formula & symmetry & case & method & remark & highest optical phonon frequency at Γ [cm⁻¹] & observed \\
\hline
SrHg2Ge2 & I4/mmm & on the lattice of SrHg2In2 & GGA-PBEsol & without LO-TO splitting & 114 & - \\
Sr4NBiO & I4mm & - & GGA-PBEsol & without LO-TO splitting & 376 & - \\
Mg2Ga2Se3Te2 & P-3m1 & - & rev-vdW-DF2 & without LO-TO splitting & 303 & - \\
B$_{2}$NP & P3m1 & - & GFN1-xTB (tight binding) & without LO-TO splitting & 938 & - \\
MgCsSbBr$_{6}$ & P312 & - & r²SCAN & without LO-TO splitting & 245 & - \\
Sn$_{3}$TiS$_{3}$Se$_{5}$ & P3m1 & -0.8% strain applied along the [1-100] axis & rVV10 & without LO-TO splitting & 307 & - \\
TaSe2 & R-3m & -2.25% uniaxial strain along [11-20], other dimensions held & rVV10 & without LO-TO splitting & 256 & - \\
Pb$_{2}$Mg$_{2}$SSe$_{3}$ & P3m1 & - & HISS & without LO-TO splitting & 324 & - \\
FeY$_{3}$Sb & Pm-3m & - & HSE & without LO-TO splitting & 156 & - \\
Sr$_{3}$Na$_{3}$P$_{2}$Sb & P-62m & - & GGA-PBEsol & without LO-TO splitting & 218 & - \\
scheelite strontium tungstate & I4$_{1}$/a & -0.75% strain applied along the [110] axis & GGA-PBEsol & without LO-TO splitting & 916 & unstrained SrWO4 (I41/a): highest zone-centre phonon 921 cm⁻¹ (room-temperature Raman scattering) \\
PbLi$_{2}$SSe$_{2}$ & Cmc2$_{1}$ & - & PET-OMAD-S (machine-learned potential) & without LO-TO splitting & 353 & - \\
Mg3ZnTe4 & P-43m & - & BLYP & without LO-TO splitting & 256 & - \\
Cd$_{2}$Cu$_{2}$Ba$_{3}$As$_{4}$ & P-3m1 & - & r²SCAN & without LO-TO splitting & 175 & - \\
ScYB$_{4}$ & P6/mmm & - & HSE12 & without LO-TO splitting & 784 & - \\
In4GaAs5 & Imm2 & - & GGA-PBEsol & without LO-TO splitting & 242 & In0.8Ga0.2As (alloy, F-43m): highest zone-centre phonon 250 cm⁻¹ (far-infrared reflectivity) \\